Computed values

| Crystal | Space group | Case | measured | Method | Remark | Result |
|---|---|---|---|---|---|---|
| AlAsIn₅N₅ | #156 | - | - | vdW-DF | doubtful: it includes the strain energy of another functional's geometry | ΔEf -0.10 eV atom⁻¹ |
| BaIn₂LaZn₂ | #164 | - | - | HSE12 | - | K0 41 GPa |
| Ag₂GeMgTe₄ | #121 | - | - | SCAN | - | cell volume per atom 31.4 Å3/atom |
| HfIr3 | Pm-3m | - | - | DFT-LDA | - | electronic density of states near the Fermi level (within about 0.2 eV) 0.716 states/eV per atom; ⟨vF⟩ 4.967 10⁵ m/s |
| tetragonal BaO2 | I4/mmm | -0.75% uniaxial strain along [001] | unstrained BaO2 (I4/mmm): a = 3.802, c = 6.779 Å (diffraction); unstrained BaO2 (tetragonal, I4/mmm): density 5.43 g/cm³ | DFT (r2SCAN) | - | cell parameter a 3.815 Å; D_calc 5.676 g/cc; longest Ba–neighbour distance in the first coordination sphere 2.797 Å; average transverse strain 0.128 % |
| Br₆CrMg | #148 | - | - | DFT-LDA | - | electronic density of states near the Fermi level (within about 0.2 eV) 0.505 states/eV per atom; spin polarization around the Fermi energy 92.14 %; maximum local spin moment 2.328 μ_B |
| zeta′-Au₅Sn | - | at a pressure of 15 GPa | Au5Sn (R32) at ambient pressure: band gap 0 eV (a metal, no gap) | DFT (r2SCAN) | - | theoretical VBM–CBM gap 0.00 eV |
| Mg3Hg2Se5 | R3m | - | - | r²SCAN+rVV10 | - | ΔEf -0.95 eV atom⁻¹ |